Simulation summary

the study of a defect (r²SCAN, against HSE06's band edges) gives cobalt substituting for silicon in 4H-SiC a ΔE_f of the defect at midgap under optimal growth conditions for its formation of 3.84 eV and a formation energy of the defect on its preferred site (Fermi level at midgap, most favourable chemical potentials) of 3.84 eV. r²SCAN+rVV10 gives a (010)-oriented surface of AlZnON (No. 26) an electron affinity at the semilocal level of 3.65 eV and an ionization potential (semilocal DFT) of 6.19 eV. r2SCAN gives scheelite-type ReNaO4 an incompressibility of 32 GPa. r²SCAN+rVV10 gives PdLaSb2 (No. 129) an E_f of -0.99 eV per atom. r²SCAN+rVV10 predicts that a (001)-oriented surface of DyTlTe4 (No. 125) (remark: 4f levels left out) has an electron affinity at the semilocal level of 3.25 eV and an ionization potential (semilocal DFT) of 3.47 eV. r²SCAN+rVV10 predicts that SnIn4S8 (No. 160) has a lowest energy change on exchanging the positions of two dissimilar atoms of -0.02 eV. r2SCAN gives ZnLi2GeS4 (No. 7) a density of 2.90 g/cm3, an E_hull (compound itself excluded from the hull) of -24 meV per atom and a cohesive energy per atom of 3.57 eV per atom. As measured, ZnLi2GeS4 (α, orthorhombic) has a density of 2.922 g/cm³ (calculated from X-ray cell). r²SCAN+D4 predicts that Nd3NSe3 (Pnma) has a density of 6.39 g/cm3 and an E_hull (compound itself excluded from the hull) of -8 meV per atom. r2SCAN gives a (001)-oriented surface of InRh2Dy2 (No. 71) a r2SCAN-calculated energy of nondissociative adsorption of CH4 of -0.16 eV. r2SCAN gives the (01-15) surface of Fe6AlGe (R-3m) a vacuum work function of 4.37 eV. HSE06 predicts that SnIn2ZnO6 (No. 146) has a calculated smallest direct band-gap energy E_g,dir of 3.02 eV. r2SCAN predicts that Zr3Rb2Te6 (No. 12) has a density of 5.16 g/cm3, an E_hull (compound itself excluded from the hull) of 0 meV per atom, a cohesive energy per atom of 4.10 eV per atom and a DOS at the Fermi level of 0.47 per eV per atom. r2SCAN predicts that a (101)-oriented surface of Zr6PrSb7O24 (No. 1) has a surface energy per unit area of 1.00 J/m2. r2SCAN predicts that Y3N2 (R-3m) (remark: the magnetic order is undecided) has a maximum magnetic moment on an individual atom of 0.10 Bohr magnetons, a magnetisation μ_0M of 0.02 T, a magnitude of the spin polarization at the Fermi level of 9 % and a FM stabilisation energy against the most favourable competing order of 2 meV per magnetic atom. r2SCAN predicts that Mn2Pd3 (C2/m) has a rigidity modulus of 59 GPa and an elastic modulus (E) of 154 GPa. PBEsol gives La4Si3 (No. 220) a total magnetic moment per atom of 0.00 μB per atom. r²SCAN+rVV10 predicts that a (10-1)-oriented surface of TaSn4Hg3Ag8Se16 (No. 1) has a surface energy per unit area of 0.32 J/m2. r2SCAN gives ordered inverse spinel TiZn2O4 a cell volume per atom of 10.8 A^3/atom. Measurements on it find a volume of 10.81 Å³/atom (diffraction). r²SCAN+rVV10 predicts that Zn2AgBO4 (No. 31) has a density of 6.26 g/cm3, an E_hull (compound itself excluded from the hull) of 31 meV per atom and a cohesive energy per atom of 4.71 eV per atom. r²SCAN+rVV10 gives Tl6Si2O7 (No. 147) a total magnetic moment per atom of 0.00 μB per atom. r²SCAN+rVV10 gives PrCoB (P4/nmm) (remark: 4f moments left out; the magnetic order is undecided) a total magnetic moment per atom of 0.10 μB per atom. r²SCAN, without spin-orbit coupling, over all directions predicts that B3 MgS has an electron effective mass of 0.28 m_e. PBEsol predicts that Al5Y3O12 garnet has an incompressibility of 180 GPa. When Al5Y3O12 (Ia-3d) is measured, the bulk modulus is 180 GPa. r2SCAN gives a (010)-oriented surface of PtY4S2 (No. 63) a surface energy per unit area of 1.00 J/m2.